orthorhombic TaRuCoNi (space group Pmmm) / SOGGA / volume: 12.6 Å³/atom
HfCrN (space group P4/nmm), +2% uniaxial strain along [001] / DFT-PBEsol / density of states within about 0.2 eV of the Fermi level: 0.515 states/eV per atom / energy relative to the unstrained cell: 5.414 meV/atom / uniaxial stress, positive in tension: 7.570 GPa
tetragonal Li2TlNbO4 (space group I-42m) / DFT-PBEsol / volume: 13.9 Å³/atom
rhombohedral TaTiNbW4Cr (space group R-3m), ordered R-3m structure with 0% unlike-atom pairs / DFT-HSE06 / calculated band gap: 0.00 eV
CoGaAl2 (space group Cmcm) / DFT-HSE06 / calculated band gap: 0.00 eV
monoclinic K2Li2HfSe4 (space group C2/m) / DFT-r2SCAN / calculated band gap: 1.41 eV
tetragonal CaAgAs (space group I41md) / DFT-PBEsol / volume: 22.7 Å³/atom [lab value: CaAgAs (P-62m): volume = 21.32 Å³/atom (diffraction)]
monoclinic InZnI3 (space group C2/m) / DFT-HSE06 / calculated band gap: 3.35 eV
Cu3AgZn2Si2Te8 (space group C2), +1% biaxial strain in the (010) plane / DFT-PBEsol / onset of strong absorption (10 per μm): 1.179 eV / reflectance at 589 nm: 32.68 % / refractive index at 589 nm: 3.467 / extinction coefficient at 589 nm: 0.804 / refractive index at 193 nm: 1.411 / extinction coefficient at 193 nm: 2.247
orthorhombic ordered Cd0.5Mg0.5Se0.5Te0.5 (space group Pmn21) / DFT-r2SCAN / hole mass (harmonic mean over directions): 0.514 m_e / shear modulus (Hill average): 15.57 GPa / Young's modulus (Hill average): 41.78 GPa / Poisson's ratio (Hill average): 0.342 / longitudinal speed of sound in a polycrystal: 3.729 km/s
MoIr2Co (space group Amm2) / MACE-MPA-0 (machine-learned potential) / lowest optical phonon at the zone centre (negative if imaginary): 93.48 cm⁻¹
tetragonal ordered In0.2Al0.8Sb0.8As0.2 (space group I-4) / v2-sregTM / calculated smallest direct gap: 1.532 eV
hexagonal tantalum disilicide, -0.75% biaxial strain parallel to (0001) / CHGNet 0.3.0 (machine-learned potential) / volume: 14.5 Å³/atom [lab value: unstrained TaSi2 (P6422): volume = 14.47 Å³/atom (diffraction)]
tetragonal Pt5Sn2 (space group P4/mmm), -1% axial strain in the [110] direction / DFT-r2SCAN / volume: 17.5 Å³/atom
BaAl2ZrO6 (space group P21/c), at 5 GPa / DFT-HSE06 / calculated band gap: 5.70 eV
tetragonal Mn4Co3Pt (space group P4/mmm) / DFT-PBEsol / magnetic moment: 2.11 μB/atom
orthorhombic copper zinc germanium sulfide (space group Ama2), biaxially strained by +1.5% in the (100) plane, cell otherwise fixed / DFT-r2SCAN / mean distance to the nearest neighbour: 2.274 Å / shortest distance from S to its first shell of neighbours: 2.234 Å / longest distance from S to its first shell of neighbours: 2.527 Å
Li2MoF6 (space group P312), -1% biaxial strain in the (0001) plane / WC / volume: 11.1 Å³/atom [lab value: unstrained Li2MoF6 (P42/mnm): volume = 11.21 Å³/atom (diffraction)]
monoclinic C16H8F2N2S2 (space group P21/c) / SevenNet-l3i5 (machine-learned potential) (remark: doubtful: it includes the strain energy of another functional's geometry) / formation energy: -0.14 eV/atom
Sn2NbSe5S (space group Cm) / rev-vdW-DF2 / density of states within about 0.2 eV of the Fermi level: 0.224 states/eV per atom
La4Cu4O4SSe3 (space group P4mm), +1.6% uniaxial strain along [110], other dimensions held / evGW0@PBEsol / calculated band gap: 2.70 eV
CeNF (space group R-3m), +5.4% shear strain between [1-100] and [0001] / DFT-r2SCAN / calculated band gap: 1.12 eV
OsS2I12 (space group C2/m) / DFT (LDA) / largest spin moment on one atom: 0.884 μB
trigonal CsAgPtF6 (space group P312) / DFT-HSE06 / calculated band gap: 4.11 eV
VW2Se6 (space group P-31m) / r2SCAN+rVV10 / volume: 20.6 Å³/atom
orthorhombic PdPt (space group Cmmm) / DFT-r2SCAN (remark: doubtful: the cells may differ in a second way, such as a distortion that only some of them made, so their differences needn't come from the stated change) / formation energy: 0.00 eV/atom
rhombohedral Ga2B5N6P (space group R3m) / optPBE-vdW / density of states within about 0.4 eV of the Fermi level: 0.034 states/eV per atom
triclinic C10H24Cu2N4O8 (space group P-1), at a pressure of 8 GPa / LDA+U (remark: not the ground state) / magnetic moment: 0.04 μB/atom
fct iron platinum / HSE03 / density of states within about 0.2 eV of the Fermi level: 0.399 states/eV per atom / spin polarisation near the Fermi level: -46.39 % / largest spin moment on one atom: 3.367 μB [lab value: ordered moment = 2.8 μB (for Fe, by neutron diffraction, on a bulk sample)]
tetragonal La3Sc2In2N7 (space group I4/mmm) / PET-OMat-S (machine-learned potential) / lowest optical phonon at the zone centre (negative if imaginary): -163.4 cm⁻¹
tetragonal zinc telluride (space group I4/m) / GLLB-SC / calculated band gap: 1.82 eV [lab value: ZnTe (F-43m): band gap = 2.26 eV (298 K)]
cubic Ca6Tl2O (space group Fm-3m) / SevenNet-l3i5 (machine-learned potential) / longitudinal speed of sound in a polycrystal: 3.156 km/s / transverse speed of sound in a polycrystal: 1.803 km/s / elastic Debye temperature: 195.7 K